DFT results

Crystal; Space group; System; Theory; Result; experiment
SrCaSi; No. 62; neutral vacancy on the Sr sublattice (VSr), 24-atom supercell, referenced to the pure elements; MACE-MPA-0+D3(BJ) (machine-learned potential); defect formation enthalpy ΔHf 2.27 eV; -
SmTe (samarium(II) telluride); No. 194; -; LDA; calculated bandgap 0.00 eV; SmTe (Fm-3m): band gap 0.63 eV
ScNbN2Br2; No. 25; -; MACE-MPA-0+D3(BJ) (machine-learned potential); volume per atom 19.7 Å3/atom; -
rhombohedral Bi2Se3; R-3m; -; PET-OMAD-S+D3(BJ) (machine-learned potential); volume per atom 26.6 Å3/atom; volume 28.38 Å³/atom (diffraction)